Simulation summary

Calculations on AlGaN22P12 (Pm) with r2SCAN+rVV10 yield a calculated VBM–CBM gap of 2.4 eV.
With HSE06, we obtain for CdTe (Pbca) a calculated VBM–CBM gap of 1.7 eV. Experimentally, CdTe (phase not stated) has a band gap of 1.44 eV (300 K, direct; zincblende and wurtzite not distinguished).
Calculations on B3InSc2 (R-3m) with r²SCAN yield a calculated VBM–CBM gap of 0.0 eV.
Calculations on CdRh2S4 (Fd-3m) (start: r²SCAN) with GW (G0W0 from r2SCAN) yield a calculated VBM–CBM gap of 1.6 eV.
With HSE06, we obtain for 6H-BN (P63mc) a calculated VBM–CBM gap of 6.6 eV. In experiments on BN (phase not stated), the band gap is 6.4 eV (300 K, indirect).
Calculations on F6GaTa (R-3) with HSE06 yield a calculated VBM–CBM gap of 5.8 eV.
With HSE06, we obtain for BaHfO6RbTa (Cmcm) a calculated VBM–CBM gap of 3.4 eV.
Calculations on O6Si2Sn (C2) with HSE06 yield a calculated VBM–CBM gap of 5.3 eV.
Calculations on In5S8Tl3 (Cc) with r²SCAN yield a calculated VBM–CBM gap of 1.7 eV.
With HSE06, we obtain for Bi4S12Si3 (I-43d) a calculated VBM–CBM gap of 2.5 eV.
Calculations on Mn16O48AtCl15 (Pm) with HSE06+D3 yield a calculated VBM–CBM gap of 1.7 eV.
Calculations on Y4Ir2CuAg (P4/mmm) with HSE06 yield a calculated VBM–CBM gap of 0.0 eV.
With GW (G0W0 from r2SCAN), we obtain for AlC2NSi2 (Pmn21) a calculated VBM–CBM gap of 2.8 eV.
With HSE06, we obtain for Bi16CuO56Zr15 (P1) a calculated VBM–CBM gap of 0.7 eV.
With r2SCAN0, we obtain for F42Pd7SrZn6 (R-3) a calculated VBM–CBM gap of 5.2 eV.
Calculations on Ag8AsAtIn8S7Te7 (P1) (spin polarisation off) with HSEsol yield a calculated VBM–CBM gap of 0.9 eV.
With HSE06, we obtain for PtRb2Sn3 (P-62m) a calculated VBM–CBM gap of 0.0 eV.
Calculations on AlGaSe3 (Cm) with r²SCAN yield a calculated VBM–CBM gap of 1.5 eV.
With HSE06, we obtain for AsO5Sb (P4/n) a calculated VBM–CBM gap of 3.5 eV.
With HSE06, we obtain for Cs2Te2Zn (P-4m2) a calculated VBM–CBM gap of 1.2 eV.
Calculations on AsS23Ta8W4 (Cm) with r²SCAN yield a calculated VBM–CBM gap of 0.0 eV.
Calculations on ThCr2Si2-type Co2Si2Sr with r²SCAN yield a calculated VBM–CBM gap of 0.0 eV.
Calculations on O3Sb2 (P21/c) (spin polarisation off) with r2SCAN+rVV10 yield a calculated VBM–CBM gap of 3.2 eV. Measurements on O3Sb2 (senarmontite, Fd-3m) find a band gap of 4.2 eV.
Calculations on delafossite AgInO2 (R-3m) with HSE06 yield a calculated VBM–CBM gap of 1.6 eV. Measurements on it find a band gap of 1.92 eV (α, delafossite).
Calculations on AgCsSiTe3 (Cmcm) with HSEsol yield a calculated VBM–CBM gap of 1.7 eV.
With HSE06, we obtain for Br3SbSr3 (Pm-3m) a calculated VBM–CBM gap of 2.3 eV.
Calculations on Al4BeC9Mg3Si4 (Cmcm) with DD-r2SCANH yield a calculated VBM–CBM gap of 3.3 eV.
Calculations on Ca2GeP4Sn3 (R-3m) with HSE06 yield a calculated VBM–CBM gap of 0.1 eV.
Calculations on GeO3Sr (P-1) with HSEsol yield a calculated VBM–CBM gap of 5.4 eV. When GeO3Sr (cubic perovskite, Pm-3m) is measured, the band gap is 2.7 eV.
With G0W0 with spin-orbit coupling, we obtain for Ge3Se2Te (P3m1) a calculated VBM–CBM gap of 0.6 eV.
With DD-RSH-CAM, we obtain for O5V2 (C2/m) a calculated VBM–CBM gap of 4.4 eV. When O5V2 (Pmmn) is measured, the band gap is 2.24 eV (single crystal, semiconducting state).
With G0W0 with spin-orbit coupling, we obtain for LiNbO2 (P63/mmc) a calculated VBM–CBM gap of 2.4 eV.